Computed values

- KPbIClBr [Pmmm]: LDA (remark: without LO-TO splitting) highest phonon wavenumber at q = 0 (without LO–TO splitting) 169 cm⁻¹
- GeAl$_2$SnO$_6$ [R3]: GGA-PBEsol hole conductivity effective mass (directional harmonic mean) 1.843 m_0
- hexagonal close-packed lithium: r²SCAN (remark: doubtful: it includes the strain energy of another functional's geometry) ΔE vs. FCC 0.30 meV atom⁻¹
- WSSe [P-3m1]: MACE-MPA-0+D3(BJ) (machine-learned potential) ΔE vs. P3m1 order -0.126 meV atom⁻¹
- La2TaPO8 [Cm]: r²SCAN (remark: doubtful: it includes the strain energy of another functional's geometry) formation enthalpy -3.15 eV/atom
- CsMnGeO4 [Pna21]: PBE+U mean atomic volume 17.7 A^3/atom
- barium bismuth tantalum oxide Ba$_2$BiTaO$_6$ [R$\bar{3}$]: vdW-DF2 CBM effective mass 0.49 m_0
- Sr$_2$MgB$_2$S$_6$ [C2/m]: GGA-PBEsol D$_{calc}$ 3.047 g/cc, average nearest-neighbour interatomic distance 2.092 Å, a-axis lattice constant 10.97 Å, b-axis length 6.310 Å, length of lattice vector c 7.375 Å, β (conventional cell) 118.0 deg
- Ce2SnSiO8 [I-4m2], +2% biaxial strain in the (110) plane: GGA-PBE (remark: without LO-TO splitting) highest phonon wavenumber at q = 0 (without LO–TO splitting) 806 cm⁻¹
- Zn$_4$SeTe$_3$ [R3m], +1.5% strain along [0001], no Poisson relaxation: Stillinger-Weber (force field) ΔE vs. the undeformed cell 1.876 meV atom⁻¹, uniaxial tensile stress (negative in compression) 1.514 GPa
- CrSBr [Pmmn], +0.8% uniaxial strain along [001]: rev-vdW-DF2 maximum site-projected spin moment 2.885 Bohr magnetons, ΔE vs. the undeformed cell 0.025 meV atom⁻¹, uniaxial tensile stress (negative in compression) 0.167 GPa; vs experimental value: unstrained CrSBr (orthorhombic FeOCl-type, Pmmn): ordered moment 3.09 μB (for Cr, 1.8 K, neutron powder diffraction)
- Ga$_3$Li intermetallic [Pm$\bar{3}$m], (111)-plane biaxial strain: -2.4%: GGA-PBE mean atomic volume 16.6 A^3/atom
- lanthanum yttrium chromium oxide LaYCr$_2$O$_6$ [R3], under uniaxial strain of +2% in the [0001] direction: MACE-MPA-0 (machine-learned potential) mean atomic volume 12.1 A^3/atom
- lithium lanthanum vanadium arsenide LiLaVAs$_2$ [Pmmm], alternating spin-up and spin-down (010) planes: WC DOS near E$_F$ (about ±0.4 eV) 0.423 states/eV per atom, maximum site-projected spin moment 2.280 Bohr magnetons
- WHfS$_3$Se [P3m1]: GGA-PBE DOS near E$_F$ (about ±0.2 eV) 0.257 states/eV per atom
- lanthanum scandium oxide La$_3$ScO$_6$ [R3]: GGA-PBE mean atomic volume 16.1 A^3/atom
- Cr3CoS4Br4, sheet: r²SCAN maximum site-projected spin moment 2.771 Bohr magnetons
- Hg$_4$S$_3$Te [I$\bar{4}$2m], ordered Fmm2 structure: Stillinger-Weber (force field) bulk modulus 61 GPa
- lanthanum chromium silicide LaCr$_4$Si$_2$ [Pnnm]: GGA-PBE formation enthalpy -0.24 eV/atom
- boron nitride [Fmm2]: HSE06@PBE calculated band gap E$_g$ 4.61 eV; vs experimental value: BN (hexagonal, P63/mmc): band gap 5.97 eV (single crystal)
- SnSiO$_4$ [I$\bar{4}$]: GGA-PBEsol mean atomic volume 17.7 A^3/atom
- cubic barium chloride, under uniaxial strain of -1.5% in the [001] direction: LDA hole conductivity effective mass (directional harmonic mean) 1.015 m_0, ΔE vs. the undeformed cell 1.043 meV atom⁻¹, uniaxial tensile stress (negative in compression) -0.708 GPa
- BiRuFe2O6 [R3], at 5 GPa: WC (remark: not the ground state) DOS near E$_F$ (about ±0.2 eV) 0.574 states/eV per atom, DOS spin polarization near E$_F$ -77.84 %, maximum site-projected spin moment 3.525 Bohr magnetons
- hafnium tantalum molybdenum carbide HfTaMoC$_3$ [P3m1]: TPSS DOS near E$_F$ (about ±0.4 eV) 0.381 states/eV per atom